According to r²SCAN, VNb₃C₂N₂ (space group P4/mmm, tetragonal) has a density ρ of 7.541 g/cm3, an average nearest-neighbor distance of 2.184 angstrom, a length of lattice vector a of 4.368 angstrom, a cell parameter along the c axis of 4.405 angstrom and a ⟨dNN⟩ (V site, 6-fold coordination) of 2.190 angstrom.
According to r²SCAN, CoPd5 (space group P-62m) has a density ρ of 11.28 g/cm3, an average nearest-neighbor distance of 2.699 angstrom, a length of lattice vector a of 4.728 angstrom, a cell parameter along the c axis of 4.492 angstrom and a ⟨dNN⟩ (Co site, 12-fold coordination) of 2.727 angstrom.
According to r²SCAN, ordered Ba₀.₇₅Sr₀.₂₅Cl₂ (space group Pm3̄m, cubic) has a density ρ of 3.411 g/cm3, an average nearest-neighbor distance of 3.096 angstrom, a length of lattice vector a of 7.252 angstrom, an average distance d_avg from Sr to the 8 nearest atoms of 3.074 angstrom and an average distance d_avg from Ba to the 8 nearest atoms of 3.163 angstrom.
According to r²SCAN, In₃GaN₃Sb (space group Pm, monoclinic) has a density ρ of 6.258 g/cm3, an average nearest-neighbor distance of 2.160 angstrom, a length of lattice vector a of 6.325 angstrom, a lattice parameter b of 3.440 angstrom, a cell parameter along the c axis of 7.084 angstrom and an angle β between the conventional lattice vectors a and c of 95.72 °.
At the r²SCAN level, niobium zirconium carbide (NbZrC) (space group P3m1, trigonal) shows a density ρ of 7.021 g/cm3, an average nearest-neighbor distance of 2.238 angstrom, a length of lattice vector a of 3.214 angstrom, a cell parameter along the c axis of 5.185 angstrom and a ⟨dNN⟩ (Zr site, 3-fold coordination) of 2.308 angstrom.
According to r²SCAN, ZnSiF₆ (space group R3̄, rhombohedral) has a density ρ of 3.902 g/cm3, an average nearest-neighbor distance of 1.734 angstrom, a length of lattice vector a of 4.871 angstrom, a cell parameter along the c axis of 12.89 angstrom and a ⟨dNN⟩ (Zn site, 6-fold coordination) of 2.024 angstrom.
According to r²SCAN, Ta2NbGeSi5 (space group C2) has a density ρ of 8.371 g/cm3, an average nearest-neighbor distance of 2.568 angstrom, a length of lattice vector a of 4.811 angstrom, a lattice parameter b of 8.348 angstrom, a cell parameter along the c axis of 6.597 angstrom and an angle β between the conventional lattice vectors a and c of 90.08 °.
According to HSE06, sodium aluminum hafnium oxide (NaAlHf₂O₆) (space group R3, rhombohedral) has a density ρ of 7.271 g/cm3, an average nearest-neighbor distance of 1.985 angstrom, a length of lattice vector a of 5.274 angstrom, a cell parameter along the c axis of 14.30 angstrom and an average distance d_avg from Hf to the 6 nearest atoms of 2.096 angstrom.
At the HSE06 level, yttrium zinc antimonide (YZn₃Sb₃) (space group P6₃/mmc, hexagonal) shows a density ρ of 5.821 g/cm3, an average nearest-neighbor distance of 2.729 angstrom, a length of lattice vector a of 4.433 angstrom, a cell parameter along the c axis of 21.81 angstrom and an average Sb-site bond length (first coordination sphere) of 2.674 angstrom.
At the r²SCAN level, D022 NbGa₃ shows a density ρ of 8.003 g/cm3, an average nearest-neighbor distance of 2.681 angstrom and an average distance d_avg from Ga to the 12 nearest atoms of 2.820 angstrom.
At the r²SCAN level, gold cadmium tin telluride (Au₂CdSnTe₄) (space group I4̄2m, tetragonal) shows a density ρ of 7.082 g/cm3, an average nearest-neighbor distance of 2.759 angstrom, a length of lattice vector a of 6.453 angstrom, a cell parameter along the c axis of 12.78 angstrom and a ⟨dNN⟩ (Au site, 4-fold coordination) of 2.732 angstrom.
At the r²SCAN level, NbMo5 (space group P4/mmm) shows a density ρ of 9.911 g/cm3, an average nearest-neighbor distance of 2.738 angstrom, a length of lattice vector a of 3.172 angstrom, a cell parameter along the c axis of 9.538 angstrom and a ⟨dNN⟩ (Nb site, 8-fold coordination) of 2.779 angstrom.
At the r²SCAN level, Ba2Zn (space group Amm2) shows a density ρ of 4.020 g/cm3, an average nearest-neighbor distance of 3.421 angstrom, a length of lattice vector a of 5.497 angstrom, a lattice parameter b of 4.244 angstrom, a cell parameter along the c axis of 12.04 angstrom and a ⟨dNN⟩ (Zn site, 7-fold coordination) of 3.450 angstrom.
At the r²SCAN level, the La-Ca-Au compound La₃CaAu (space group Pm3̄m, cubic) shows a density ρ of 5.200 g/cm3, an average nearest-neighbor distance of 3.212 angstrom, a length of lattice vector a of 5.932 angstrom and a ⟨dNN⟩ (La site, 2-fold coordination) of 2.966 angstrom.
According to r²SCAN, ordered MoGe₀.₅Si₁.₅ (space group Amm2, orthorhombic) has a density ρ of 7.008 g/cm3, an average nearest-neighbor distance of 2.598 angstrom, a length of lattice vector a of 4.571 angstrom, a lattice parameter b of 4.572 angstrom, a cell parameter along the c axis of 7.910 angstrom and a ⟨dNN⟩ (Mo site, 10-fold coordination) of 2.634 angstrom.
At the PBEsol level, Ba₂La₂AgAuSe₂Te₄ (space group Amm2, orthorhombic) shows a density ρ of 6.916 g/cm3, an average nearest-neighbor distance of 2.852 angstrom, a length of lattice vector a of 11.12 angstrom, a lattice parameter b of 4.474 angstrom, a cell parameter along the c axis of 14.72 angstrom and a ⟨dNN⟩ (La site, 10-fold coordination) of 3.315 angstrom.
At the r²SCAN level, tantalum tungsten nitride (Ta₄WN₅) (space group P6̄m2, hexagonal) shows a density ρ of 15.24 g/cm3, an average nearest-neighbor distance of 2.211 angstrom, a length of lattice vector a of 2.927 angstrom, a cell parameter along the c axis of 14.35 angstrom and a ⟨dNN⟩ (W site, 6-fold coordination) of 2.192 angstrom.
At the r²SCAN level, Sr₄OSe₃ (space group P4/mmm, tetragonal) shows a density ρ of 4.479 g/cm3, an average nearest-neighbor distance of 2.834 angstrom, a length of lattice vector a of 4.323 angstrom, a cell parameter along the c axis of 11.97 angstrom and a ⟨dNN⟩ (O site, 6-fold coordination) of 2.910 angstrom.
At the r²SCAN level, ordered Sc₀.₇₅Ga₀.₂₅N (space group C2/m, monoclinic) shows a density ρ of 4.952 g/cm3, an average nearest-neighbor distance of 2.193 angstrom, a length of lattice vector a of 10.35 angstrom, a lattice parameter b of 3.135 angstrom, a cell parameter along the c axis of 5.457 angstrom and an angle β between the conventional lattice vectors a and c of 99.10 °.
At the r²SCAN level, Zr₄CN₂O (space group P2/m, monoclinic) shows a density ρ of 7.077 g/cm3, an average nearest-neighbor distance of 2.278 angstrom, a length of lattice vector a of 5.640 angstrom, a lattice parameter b of 3.269 angstrom, a cell parameter along the c axis of 5.681 angstrom and an angle β between the conventional lattice vectors a and c of 109.4 °.
At the r²SCAN level, the Sr-Cu-Ni-Zn compound SrCuNiZn₂ (space group Cmcm, orthorhombic) shows a density ρ of 6.277 g/cm3, an average nearest-neighbor distance of 2.593 angstrom, a length of lattice vector a of 6.000 angstrom, a lattice parameter b of 10.14 angstrom, a cell parameter along the c axis of 5.926 angstrom and a ⟨dNN⟩ (Cu site, 5-fold coordination) of 2.512 angstrom.
At the HSE06 level, barium lanthanum titanium oxide (BaLa₂TiO₆) (space group C2/m, monoclinic) shows a density ρ of 5.993 g/cm3, an average nearest-neighbor distance of 2.112 angstrom, a length of lattice vector a of 10.25 angstrom, a lattice parameter b of 5.810 angstrom, a cell parameter along the c axis of 5.911 angstrom and an angle β between the conventional lattice vectors a and c of 118.3 °.
At the r²SCAN level, ordered BeZn₀.₅Cd₀.₅S₂ (space group Pm, monoclinic) shows a density ρ of 3.739 g/cm3, an average nearest-neighbor distance of 2.182 angstrom, a length of lattice vector a of 5.237 angstrom, a lattice parameter b of 3.663 angstrom, a cell parameter along the c axis of 7.503 angstrom and an angle β between the conventional lattice vectors a and c of 90.04 °.
According to r²SCAN, Ta3TiV2N6 (space group P-6) has a density ρ of 10.29 g/cm3, an average nearest-neighbor distance of 2.039 angstrom, a length of lattice vector a of 5.082 angstrom, a cell parameter along the c axis of 5.602 angstrom and a ⟨dNN⟩ (Ti site, 6-fold coordination) of 2.113 angstrom.
At the r²SCAN level, ordered Ga₂S₂Te₀.₅Se₀.₅ (space group Imm2, orthorhombic) shows a density ρ of 4.008 g/cm3, a length of lattice vector a of 6.920 angstrom, a lattice parameter b of 7.110 angstrom, a cell parameter along the c axis of 10.33 angstrom, an average distance d_avg from Te to the 2 nearest atoms of 2.555 angstrom and an average distance d_avg from Se to the 2 nearest atoms of 2.359 angstrom.
According to r²SCAN+D3(BJ), InPCl₆ (space group P312, trigonal) has a density ρ of 2.938 g/cm3, an average nearest-neighbor distance of 2.442 angstrom, a length of lattice vector a of 6.252 angstrom, a cell parameter along the c axis of 5.986 angstrom and a ⟨dNN⟩ (P site, 6-fold coordination) of 2.431 angstrom.
According to r²SCAN+D3(BJ), hafnium tin platinum selenide (HfSnPtSe₆) (space group Cm, monoclinic) has a density ρ of 7.334 g/cm3, an average nearest-neighbor distance of 2.586 angstrom, a length of lattice vector a of 19.04 angstrom, a lattice parameter b of 3.765 angstrom, a cell parameter along the c axis of 6.104 angstrom and an angle β between the conventional lattice vectors a and c of 90.34 °.
At the PBEsol level, Dy₂O₂Se (space group P3̄m1, trigonal) shows a density ρ of 8.607 g/cm3, an average nearest-neighbor distance of 2.393 angstrom, a length of lattice vector a of 3.793 angstrom, a cell parameter along the c axis of 6.751 angstrom and a ⟨dNN⟩ (Dy site, 4-fold coordination) of 2.258 angstrom. When it is measured, a = 3.832 Å (single crystal, 100 K, single-crystal X-ray diffraction).
According to r²SCAN, Al2S3 (space group Imm2) has a density ρ of 2.285 g/cm3, an average nearest-neighbor distance of 2.222 angstrom, a length of lattice vector a of 3.665 angstrom, a lattice parameter b of 11.13 angstrom, a cell parameter along the c axis of 5.350 angstrom and an average S-site bond length (first coordination sphere) of 2.264 angstrom. In experiments on Al2S3 (wurtzite), the density is 2550 kg/m³.
At the r²SCAN level, barium strontium gold oxide (Ba₂SrAu₃O₆) (space group C2/m, monoclinic) shows a density ρ of 6.583 g/cm3, an average nearest-neighbor distance of 2.088 angstrom, a length of lattice vector a of 7.128 angstrom, a lattice parameter b of 12.34 angstrom, a cell parameter along the c axis of 6.471 angstrom and an angle β between the conventional lattice vectors a and c of 111.6 °.
According to r²SCAN, lanthanum silver antimonide (LaAgSb₂) (space group P4/nmm, tetragonal) has a density ρ of 7.567 g/cm3, an average nearest-neighbor distance of 3.040 angstrom, a length of lattice vector a of 4.403 angstrom, a cell parameter along the c axis of 11.10 angstrom and a ⟨dNN⟩ (Ag site, 4-fold coordination) of 2.880 angstrom. When LaAgSb2 (P4/nmm) is measured, a = 4.394, c = 10.868 Å (tetragonal layered, single crystal, 240 K, single-crystal X-ray diffraction).
At the r²SCAN level, Co₃PtGeSi₃ (space group R3, rhombohedral) shows a density ρ of 9.284 g/cm3, an average nearest-neighbor distance of 2.364 angstrom, a length of lattice vector a of 6.395 angstrom, a cell parameter along the c axis of 8.011 angstrom and a ⟨dNN⟩ (Pt site, 13-fold coordination) of 2.635 angstrom.